DFT results

La2Pt3SnSi4 (lanthanum platinum tin silicide) (C222)
functional: AM05
density of states within about 0.4 eV of the Fermi energy: 0.299 states/eV per atom

HfSnO4 (Pmmm), neutral Sn vacancy (site 2 of 2), 24-atom cell
functional: HSE
theoretical maximum bandgap in the neighbourhood of the Fermi energy: 1.600 eV
theoretical energy of the lowest unoccupied state relative to the highest occupied state: 0.121 eV
net spin magnetization integrated over the cell: 4 Bohr magnetons
maximum spin magnetic moment on a single atom: 0.574 Bohr magnetons

Ta-Mn compound Ta4Mn (I4/m), (110)-oriented surface, slab thickness = 15.3 Å
functional: r²SCAN
WF: 4.13 eV

Y2Zr2N3 (yttrium zirconium nitride) (C2/m)
functional: GGA-PBEsol
E_form: -1.65 eV/atom

CsRb2MgBr5 (cesium rubidium magnesium bromide) (Immm), (100)-oriented surface, slab thickness = 5.2 Å
functional: HSE
surface energy γ: 0.12 J/m2

bismuth selenide iodide(010) (Pnma), slab thickness = 4.2 Å
functional: HSE06@PBE
theoretical band gap: 2.84 eV
experiment: bulk BiSeI (Pnma): band gap = 1.31 eV (single crystal, optical measurement)

V-Mn-Mo compound V4Mn3Mo (Im-3m)
functional: GGA-PBEsol
E_form: -0.23 eV/atom

Sr-Ir-Zn compound SrIrZn2 (P63/mmc), (10-10)-oriented surface, slab thickness = 7.4 Å
functional: GGA-PBEsol
surface energy γ: 1.08 J/m2